WS2 in P21/c, -2% uniaxial strain along [001]; PET-OMAD-S (machine-learned potential); V/N: 16.5 Å3/atom [measured: unstrained WS2 (R3m): volume = 17.74 Å³/atom (diffraction)]
trigonal ordered Ge₀.₂₅Si₀.₇₅O₂ in P3; DFT-PBE; V/N: 16.7 Å3/atom
tetragonal Ta-Cu compound TaCu in P4/mmm; DFT-PBE; V/N: 15.2 Å3/atom
rhombohedral WZrC₂ (tungsten zirconium carbide) in R3̄m; DFT (LDA); V/N: 11.1 Å3/atom
L12 Pt3Mn in Pm-3m, no spin; r2SCAN+rVV10; V/N: 14.1 Å3/atom [measured: Pt3Mn (Pm-3m): volume = 14.80 Å³/atom (diffraction)]
cubic LaSnAlTiO₆ in F4̄3m, ε_[111] = -1%, uniaxial; MACE-MPA-0+D3(BJ) (machine-learned potential); V/N: 11.4 Å3/atom
cubic nickel(IV) oxide in Fd3̄m; MACE-MPA-0 (machine-learned potential); V/N: 10.4 Å3/atom
Pd in Cmcm; SevenNet-l3i5 (machine-learned potential); V/N: 16.3 Å3/atom [measured: Pd (Fm-3m): volume = 14.71 Å³/atom (diffraction)]
orthorhombic SrCu₂O₃ (strontium copper oxide) in Cmmm, -2% equibiaxial strain in (001); SevenNet-l3i5 (machine-learned potential); V/N: 13.2 Å3/atom
orthorhombic CdSn₂CuO₄ (cadmium tin copper oxide) in Pmm2, at p = 6 GPa; PBE+D3(BJ); V/N: 14.1 Å3/atom
monoclinic AlB₅N₅P in Cm; GFN1-xTB (tight binding); V/N: 12.3 Å3/atom
monoclinic Hf₂ZrNiSi₄ (hafnium zirconium nickel silicide) in Pm; DFT-r2SCAN; V/N: 16.3 Å3/atom
rock-salt TiC in Fm-3m, at 6 GPa; GFN1-xTB (tight binding); V/N: 9.6 Å3/atom [measured: TiC (Fm-3m) at ambient pressure: volume = 10.13 Å³/atom (diffraction)]
trigonal In₄TeSe₂S in P3m1; PBE+D3(BJ); V/N: 30.1 Å3/atom
rhombohedral Rh₃Te₈ (rhodium telluride) in R3̄; PW91; V/N: 25.4 Å3/atom
AgAlW2O8 in P2/c; DFT-r2SCAN; V/N: 11.5 Å3/atom
tetragonal ordered Zr₀.₅Ti₀.₅O₂ in I4̄m2, +2% equibiaxial strain in (001); PET-OMat-S+D3(BJ) (machine-learned potential); V/N: 13.1 Å3/atom
trigonal SnSi₁₁ (tin silicide) in P3m1; DFT-PBEsol; V/N: 21.0 Å3/atom
orthorhombic barium metatitanate, at p = 10 GPa; rigid-ion Morse (force field); V/N: 12.1 Å3/atom [measured: BaTiO3 (Amm2) at ambient pressure: volume = 12.87 Å³/atom (diffraction)]
Ag2PdSn in Pm, +1.6% uniaxial strain along [100]; r2SCAN+rVV10; V/N: 17.6 Å3/atom
rhombohedral ordered In₁.₅Ga₀.₅Se₃ in R3; PBE+D3(BJ); V/N: 24.7 Å3/atom
rhombohedral ZrCr₃N₄ (zirconium chromium nitride) in R3̄m; DFT-PBE; V/N: 9.8 Å3/atom
rhombohedral silver tantalate in R3̄c, ε_[0001] = +0.75%, uniaxial; DFT-PBEsol; V/N: 12.0 Å3/atom [measured: unstrained AgTaO3 (R3c): volume = 12.10 Å³/atom (diffraction)]
monoclinic Hg₆S₂SeTe₃ in Cm, -1% equibiaxial strain in (001); Stillinger-Weber (force field); V/N: 29.4 Å3/atom
cubic ruthenium diselenide in Pa3̄; MACE-MPA-0 (machine-learned potential); V/N: 18.2 Å3/atom [measured: volume = 17.41 Å³/atom (diffraction)]
hexagonal diamond elemental silicon in P6₃/mmc, -1% equibiaxial strain in (101̄0); PET-OMAD-S (machine-learned potential); V/N: 19.8 Å3/atom [measured: unstrained Si (Fd-3m): volume = 20.02 Å³/atom (300 K, diffraction)]
monoclinic ordered In₀.₅Al₀.₅N in Cm; DFT-r2SCAN; V/N: 12.8 Å3/atom
monoclinic ordered GeSe₀.₅Te₀.₅ in Cm, -2% equibiaxial strain in (010); DFT-r2SCAN; V/N: 25.0 Å3/atom
Ge3Si5 in Pm, -2.4% uniaxial strain along [100]; Tersoff (force field); V/N: 20.7 Å3/atom
delta-HAlO₂ in Pmn2₁; PET-OMAD-S (machine-learned potential); V/N: 7.0 Å3/atom [measured: volume = 7.05 Å³/atom (diffraction)]
B4 magnesium monoxide, -1% equibiaxial strain in (101̄0); DFT-PBE; V/N: 12.0 Å3/atom [measured: unstrained MgO (Fm-3m): volume = 9.33 Å³/atom (298 K, diffraction)]
hexagonal zinc germanium dinitride in P6̄m2; vdW-DF; V/N: 14.7 Å3/atom [measured: ZnGeN2 (Pna21): volume = 11.40 Å³/atom (diffraction)]